When Si39C41 in C2 is calculated with DD-r2SCANH, the calculated Eg is 2.5 eV.
We ran DFT-HSE06 on TlYTe2 in R-3m and found that its calculated Eg is 1.0 eV.
When AgMn14S14I in I-4 is calculated with DFT-HSE06, the calculated Eg is 3.2 eV.
When aurous iodide in Cmcm is calculated with rev-vdW-DF2, the calculated Eg is 0.0 eV.
When AgBOS in P2_1 is calculated with r2SCAN+rVV10, the calculated Eg is 1.6 eV.
When Sr2AgAsTe in P63/mmc is calculated with DD-RSH-CAM with spin-orbit coupling, the calculated Eg is 1.1 eV.
When Ba4IrO7 in P-1 is calculated with DFT-r2SCAN, the calculated Eg is 1.1 eV.
We ran HSEsol on anhydrite (anhydrous calcium sulfate) in Cmcm and found that its calculated Eg is 8.1 eV.
When Y8MgCd3Se16 in P-4m2 is calculated with DD-r2SCANH with spin-orbit coupling, the calculated Eg is 2.0 eV.
We ran DFT-HSE06 on Na2Zn7Sn2As8 in Pmmn and found that its calculated Eg is 0.5 eV.
When Mg2BeS3 in Cmc2_1 is calculated with DFT-HSE06, the calculated Eg is 4.9 eV.
We ran DFT-HSE06 on CaHg2O2 in C2/c and found that its calculated Eg is 2.2 eV.
We ran G0W0 with spin-orbit coupling on Bi2SeS2 in Pnma and found that its calculated Eg is 1.2 eV.
We ran B3LYP on Nb9As2S10 in P-62m and found that its calculated Eg is 0.0 eV.
We ran r2SCANh on PdPtHf15Ti7O48 in Cmm2 and found that its calculated Eg is 2.4 eV.
When CaTi4Sn3O12 in Pmmn is calculated with DFT-HSE06, the calculated Eg is 2.8 eV.
When K2Li4O3 in I4/mmm is calculated with optB86b-vdW, the calculated Eg is 3.4 eV.
We ran DFT-HSE06 on NbCu2Au15In2 in Pm and found that its calculated Eg is 0.0 eV.
We ran DFT-HSE06 on ordered BeSe0.375S0.625 in Cm and found that its calculated Eg is 4.2 eV.
When trititanium pentaoxide in C2/m is calculated with DFT-HSE06, the calculated Eg is 1.4 eV. Measurements on Ti3O5 (C2/m) find a band gap of 0.14 eV.
When Ag3VS4 in P-43m is calculated with DFT-HSE06, the calculated Eg is 1.8 eV.
We ran DFT-HSE06 on AgInZrF8 in P-1 and found that its calculated Eg is 4.4 eV.
We ran HSEsol on Mg6Cd6Sn12BiP23 in P1 and found that its calculated Eg is 1.5 eV.
When K5LiIn2NHS5 in P1 is calculated with DFT-HSE06, the calculated Eg is 3.3 eV.